Calculated properties

1. Mn2Ga2AlIn (space group Cm, monoclinic): r2SCAN meta-GGA (remark: doubtful) volume 18 Å³ per atom
2. VCo2Al (space group P4/mmm): MACE-MPA-0 (machine-learned potential) volume 12 Å³ per atom
3. YTa7O19 (space group P-6c2, hexagonal), (0001) in-plane biaxial strain of +1%: DFT (PBEsol) volume 12 Å³ per atom
4. C15 PuNi2 (space group Fd-3m, cubic): r2SCAN meta-GGA volume 15 Å³ per atom [experiment: volume 15.29 Å³/atom (diffraction)]
5. Y4N2STe2 (space group C2/m), +1.6% uniaxial strain along [001]: PET-MAD-S 1.6 (machine-learned potential) volume 24 Å³ per atom
6. Ti3VTe6 (space group R-3, rhombohedral): HISS volume 27 Å³ per atom
7. Ti5Ir (space group P4/mmm, tetragonal): DFT (PBEsol) volume 16 Å³ per atom
8. W3Au (space group Pm-3n, cubic), +0.8% [111] uniaxial strain: AM05 volume 16 Å³ per atom
9. C8H10 (space group P2_1/c, monoclinic): rVV10 volume 8 Å³ per atom [experiment: volume 9.18 Å³/atom (160 K, diffraction)]
10. V3MnGa2C2 (space group P3m1, trigonal): PET-OMat-S (machine-learned potential) volume 12 Å³ per atom
11. Ca3In4Al2 (space group C2/m, monoclinic): DFT (PBEsol) volume 25 Å³ per atom
12. Cs2ReF2I4 (space group I4/mmm): PET-OMat-S (machine-learned potential) volume 42 Å³ per atom